First-principles data

Compound, Symmetry, experiment, Theory, Result
SrAg₂As₂, #129, -, r²SCAN, average Bader charge of Sr 1.47 e; average Bader charge of Ag -0.08 e; average Bader charge of As -0.65 e
Y₃Pt₅, #63, -, r²SCAN, Y 4d orbital occupancy per atom 2.0; DOS-weighted average of E − EF over occupied Y 4d states -3.10 eV; Pt 5d orbital occupancy per atom 9.0; DOS-weighted average of E − EF over occupied Pt 5d states -3.24 eV
Sr₂Pt₂In₃Sn, #8, -, r²SCAN, average Bader charge of Sr 1.37 e; average Bader charge of Pt -1.50 e; average Bader charge of In 0.09 e; average Bader charge of Sn -0.02 e
Tl2AcPuO6, C2/m, -, r2SCAN+U, largest on-site spin moment (sphere-integrated) 1.27 μB
Na₂Mn(SO₄)₂, #15, -, r2SCAN+U shifted to the HSE06 gap, refractive index at 589 nm at 4° to the c axis 1.60; refractive index at 589 nm for light polarized along b 1.61; refractive index nearly perpendicular to (100) at a wavelength of 589 nm 1.61
ordered FeGe₀.₅Si₀.₅, #123, -, r²SCAN, elastic constant C11 443 GPa; elastic constant C12 133 GPa; elastic constant C13 139 GPa; elastic constant C33 417 GPa; elastic constant C44 56.3 GPa; elastic constant C66 60.0 GPa
PbInCrF6, P-31c, -, r2SCAN+U, absolute local spin moment on Cr including SOC 2.42 μB; net spin moment with SOC 3.00 μB per formula unit
Cs2RhCl4F2, C2/m, -, r2SCAN+rVV10, conduction-band density-of-states effective mass 5.4 m₀; effective density of states at the conduction band edge at room temperature 3.2e+20 per cm³; energy separation to the next conduction band of the same spin 1.65 eV; energy of the opposite-spin conduction band minimum above the CBM 1.47 eV; valence-band hole effective mass 8.0 m₀; density-of-states mass md* for holes 8.0 m₀
Cr₂FePt₉, #123, -, r²SCAN, absolute local spin moment on Cr including SOC 3.13 μB; absolute local spin moment on Fe including SOC 3.58 μB; net spin moment with SOC 11.19 μB per formula unit
SrCrF6, C2/m, SrCrF6 (R-3m): volume 12.52 Å³/atom (diffraction), r2SCAN+U, atomic volume 12 A^3/atom
WCr₂Ga, #123, -, r²SCAN, W-5d N(EF) per eV per W atom 0.063; Cr-3d N(EF) per eV per Cr atom 0.29; Ga-4s N(EF) per eV per Ga atom 0.002; Ga-4p N(EF) per eV per Ga atom 0.036
Rb₅PdAuO₂, #123, -, r2SCAN+rVV10, enthalpy of formation -0.8 eV per atom
CoNi₂Pd, #123, -, r²SCAN, absorptive part of the interband relative permittivity at 0.5 eV 92; absorptive part of the interband relative permittivity at 0.75 eV 69; absorptive part of the interband relative permittivity at 1 eV 51; absorptive part of the interband relative permittivity at 1.25 eV 37; absorptive part of the interband relative permittivity at 1.5 eV 30; absorptive part of the interband relative permittivity at 2 eV 17
Rb₂NaOBr, #123, -, r2SCAN+rVV10, electric field gradient Vzz at Rb -14.4 ×10²¹ V/m²; EFG asymmetry parameter η at the Rb site 0.34; Rb quadrupolar coupling magnitude 46.3 MHz; maximum rubidium nuclear quadrupole resonance (NQR) frequency 23.6 MHz; electric field gradient Vzz at Na -5.86 ×10²¹ V/m²; EFG asymmetry parameter η at the Na site 0.00
Ba₂Cu₂NpS₅, #12, -, r²SCAN, valence-band separation Ev1 − Ev2 within the VBM spin channel 0.03 eV
Rb₃CaF₆, #2, -, r²SCAN, total magnetic moment per atom 0.1 μB/atom